[LDA] CuHgGaTe3 in Cm (remark: doubtful: it includes the strain energy of another functional's geometry): ΔEf = -0.19 eV atom⁻¹
[HSE06] β-HgS in F-43m: computed smallest direct gap = 0.462 eV [experiment: HgS (F-43m): optical gap 0.54 eV (film, absorption edge from transmission and reflection)]
[SCAN] TaZnGaMg in I-4m2, No. 119, on the lattice of TaZnGaAl: computed band gap Eg = 0.00 eV
[r2SCAN+D3(BJ)] SrMg3S4 in P4/mmm, No. 123: volume per atom = 20.2 A^3/atom
[PBEsol+DMFT] Hf2TiMnAl3 in P6mm, No. 183, -1% uniaxial strain along [11-20]: computed band gap Eg = 0.00 eV
[r2SCAN] In2AsN in P4/mmm, No. 123, at 4 GPa (remark: without LO-TO splitting): top zone-centre optical mode = 279 cm^-1
[HSE06] Ga2B4As3Sb3 in P3m1, No. 156, +1% biaxial strain in the (0001) plane: computed band gap Eg = 0.80 eV
[PBEsol] ordered LiNi2As1.5P0.5 in Amm2, No. 38: computed band gap Eg = 0.00 eV
[BEEF-vdW] Ga3AlNAs3 in Amm2, No. 38: density of electronic states g(E) within roughly 0.2 eV on either side of the Fermi level = 0.122 states/eV per atom
[r2SCAN+D3(BJ)] BiSbSeTe2 in C2/m: me* = 0.11 m_e
[r2SCAN] Hf6PtAl2 in P-62m, No. 189: lattice parameter along the a axis = 7.917 angstrom, c-axis lattice parameter = 3.338 angstrom, theoretical density = 12.10 g/cc, mean nearest-neighbor separation = 2.830 angstrom, shortest Pt nearest-neighbour distance = 2.694 angstrom, distance from platinum to the furthest atom in its first coordination sphere = 2.694 angstrom [experiment: a = 7.905, c = 3.344 Å (polycrystal, X-ray powder diffraction)]
[PBEsol] KNa2Cu3P2 in R-3m, No. 166: single-crystal elastic constant C13 = 24.90 GPa, single-crystal elastic constant C33 = 64.07 GPa, single-crystal elastic constant C44 = 29.87 GPa, Poisson's ratio (Voigt–Reuss–Hill average) = 0.239, longitudinal wave velocity of the polycrystalline aggregate = 4.399 km/s, aggregate shear-wave velocity VS = 2.575 km/s